First-principles data

Ni1 Ru1 Si4 (P4/mmm) by PBEsol => elastic modulus C33 228.5 GPa, elastic modulus C44 72.06 GPa, Poisson's ratio (Voigt–Reuss–Hill average) 0.369, longitudinal sound speed in the polycrystalline material 6.577 km s⁻¹, transverse sound velocity vt of the polycrystalline aggregate 2.997 km s⁻¹, Debye temperature from elastic wave velocities 418.5 K
karrooite (magnesium dititanate) (Cmcm), shear strain of +4.5% between the [010] and [001] directions by GFN1-xTB (tight binding) => theoretical minimum direct energy gap 1.810 eV [measured: unstrained MgTi2O5 (Cmcm): band gap 3.6 eV (298 K)]
Li8IrO6 (R-3), at 2.5 GPa by LDA => theoretical energy band gap 0.00 eV
boron subphosphide (R-3m), 3 GPa by PET-OMat-S (machine-learned potential) => cell volume per atom 8.6 Å3/atom
Ag2 Cr1 F5 (C2/c) by PBE+U => theoretical band gap on the k-point mesh, which may exceed the true gap (0 if below 0.1 eV) 1.58 eV
Nb1 Ru2 Ta1 (P4/mmm), (100) biaxial strain, ε = -3% by PBEsol => density of states within about 0.2 eV of the Fermi energy 1.048 states/eV per atom, half-trace of the in-plane stress tensor (compression negative) -10.24 GPa
Al1 Ge1 In1 O7 Si1 (P1), lattice fixed to that of ScInSiGeO7 by B3LYP => theoretical energy band gap 4.13 eV
Cd1 Na2 Sb2 Sr1 (Pmc21) by PET-MAD-S 1.6 (machine-learned potential) => G_VRH 15.59 GPa, Young's modulus (Voigt–Reuss–Hill average) 39.89 GPa, Poisson's ratio (Voigt–Reuss–Hill average) 0.279, longitudinal sound speed in the polycrystalline material 3.323 km s⁻¹, transverse sound velocity vt of the polycrystalline aggregate 1.839 km s⁻¹, Debye temperature from elastic wave velocities 197.7 K
Co2 Mo1 (Fd-3m) by PBEsol => elastic modulus C44 148.3 GPa, largest local spin magnetic moment μ_spin 0.529 μ_B, Poisson's ratio (Voigt–Reuss–Hill average) 0.282, longitudinal sound speed in the polycrystalline material 6.689 km s⁻¹, transverse sound velocity vt of the polycrystalline aggregate 3.686 km s⁻¹, Debye temperature from elastic wave velocities 539.9 K
B1 Ga1 P2 (P3m1), (0001) biaxial strain, ε = +1.6% by PBEsol => cell parameter a 3.544 Å, lattice parameter c 5.883 Å, crystal density 3.697 g/cm^3, avg. NN distance rNN 2.087 Å, shortest P–neighbor distance in the first coordination shell 1.977 Å, distance from P to its farthest first-shell neighbor 2.337 Å
LiAg2Tl (I4/mmm) by WC (remark: doubtful) => ⟨vF⟩ 10.65 10⁵ m/s
TaGa3 (I4/mmm), at 9 GPa by PBEsol => density of states within about 0.2 eV of the Fermi energy 0.164 states/eV per atom
O7 Ru1 Sr3 Ti1 (I4mm) by PBE => DOS spin polarization near EF 4.60 %
Mg1 O2 Zn1 (P-6m2) by r²SCAN+D3(BJ) => cell volume per atom 11.0 Å3/atom
zirconium chloride (P2/c), 1.5 GPa by LDA => cell volume per atom 23.2 Å3/atom [measured: ZrCl4 (P2/c) at ambient pressure: volume 27.82 Å³/atom (diffraction)]
O5 Sb1 Ta1 (Pm), (100) biaxial strain, ε = +1.6% by LDA => cell parameter a 3.827 Å, lattice parameter b 3.874 Å, lattice parameter c 6.801 Å, crystal density 6.604 g/cm^3, avg. NN distance rNN 1.929 Å, shortest Sb–neighbor distance in the first coordination shell 1.936 Å
CuO (P42/mmc), +2.4% uniaxial strain along [001], other dimensions held by PBE => density of states within about 0.2 eV of the Fermi energy 0.567 states/eV per atom, ⟨vF⟩ 2.922 10⁵ m/s, strain energy 6.033 meV per atom, σ (uniaxial, tension positive) 7.412 GPa
F1 Ga1 Mn1 O5 Sr2 (Pmmm), shear strain of +3% between the [100] and [001] directions by PBE (remark: not the ground state) => largest local spin magnetic moment μ_spin 2.577 μ_B
LaLuAl2O6 (R32), +2.4% biaxial strain in the (0001) plane, other dimensions held by r2SCAN => avg. NN distance rNN 2.014 Å, shortest O–neighbor distance in the first coordination shell 1.917 Å, distance from O to its farthest first-shell neighbor 1.955 Å
SrY2CoO5 (Immm), +2.4% biaxial strain in the (001) plane by PBEsol (remark: doubtful: the k-mesh, or the interpolation on it, may be too coarse) => largest local spin magnetic moment μ_spin 1.736 μ_B
Bi1 Ga2 Lu1 O6 (P4/mmm) by PBEsol => theoretical energy band gap 1.99 eV
PbSrZr2O6 (Cm) by PBE => electron effective mass 0.65 m_0
Mo1 Ru2 Ti1 (P4/mmm), +2% uniaxial deformation along [001] by PBE => strain averaged over the two transverse directions -0.702 %
Co3 Ni9 P7 Y2 (P-6) by PBE => cell volume per atom 12.2 Å3/atom